When Ga3AlAs2Sb2 (Cmm2, orthorhombic) is calculated with PBEsol (remark: doubtful: the gap is so narrow that the bands may be crossed or inverted), the calculated energy band gap is 0.08 eV. When ordered Sn0.1Si0.3Ge0.6 (Cm, monoclinic) is calculated with HSE12, the calculated energy band gap is 1.07 eV. We ran HSE06 on GaAl2N3 (Imm2, orthorhombic) (ε_[001] = +1.5%, uniaxial) and found that its calculated minimum direct band gap is 4.531 eV. In the lab, GaAl2N3 (alloy, P63mc) shows a band gap of 4.87 eV (film, optical transmittance and reflectance). We ran HSE06 on tetragonal rutile SnO2 (under biaxial strain of +1.5% in the (100) plane) and found that its average volume per atom is 12.1 Å³/atom. As measured, unstrained SnO2 (P42/mnm) has a volume of 11.91 Å³/atom (diffraction). When In5As3SO2 (Pmm2, orthorhombic) (ε_[100] = -0.8%, uniaxial) is calculated with r2SCAN (remark: without LO-TO splitting), the highest optical phonon frequency at Γ is 510 cm⁻¹. When BaCu2As2 (P4/nmm, tetragonal) (in the BaCu2Sb2 lattice) is calculated with HSE06, the calculated energy band gap is 0.00 eV. We ran HSE06 on Mg2Sc2MoWO8 (C2/m, monoclinic) (remark: not the ground state; doubtful: the cells may be in different spin or electronic states, so their differences needn't come from the stated change) and found that its calculated energy band gap is 1.86 eV. We ran MACE-MPA-0 (machine-learned potential) on NaHgSbSe4 (I-4, tetragonal) (in the NaHgSbS4 lattice) (remark: without LO-TO splitting) and found that its highest optical phonon frequency at Γ is 240 cm⁻¹. When MgCd2S2Se (Imm2) (at 2 GPa) is calculated with HSE06, the average volume per atom is 24.8 Å³/atom. When IrW3O8 (Immm, orthorhombic) is calculated with optB86b-vdW, the density of states within about 0.4 eV of the Fermi energy is 0.480 states/eV per atom. We ran LDA on RbHI2 (I4/mcm, tetragonal) and found that its hole effective mass mh* harmonically averaged over directions is 0.817 m_0. We ran r2SCAN on ZnGeO3 ilmenite (under biaxial strain of +1.5% in the (11-20) plane) and found that its lowest zone-center optical phonon frequency (negative if imaginary) is 122.0 cm⁻¹, its mean electronic dielectric constant ε∞ is 4.037 and its long-wavelength refractive index n∞ averaged over polarisation directions is 2.009. We ran HSE06 on RbPBr6 (C2/m, monoclinic) (under biaxial strain of +1.5% in the (001) plane) and found that its lattice parameter a is 11.36 Å, its b lattice parameter is 8.151 Å, its c-axis length is 8.542 Å, its mass per unit volume is 3.220 g/cm³, its nearest-neighbor distance averaged over all atoms is 2.507 Å and its shortest Br nearest-neighbour distance is 2.332 Å. When AgCuZnSiSe4 (I-4, tetragonal) is calculated with r2SCAN+D4, the formation energy from the elements is -0.45 eV/atom. When YNaOS (R-3m) (on the lattice of YAgOS) is calculated with HSE06, the calculated minimum direct band gap is 4.139 eV. We ran EAM (force field) on PtCuAl2 (I-4m2, tetragonal) and found that its Voigt–Reuss–Hill shear modulus is 47.68 GPa, its E_Hill is 128.9 GPa, its single-crystal elastic constant C11 is 192.3 GPa, its single-crystal elastic constant C12 is 124.3 GPa, its single-crystal elastic constant C13 is 124.8 GPa and its single-crystal elastic constant C33 is 172.3 GPa.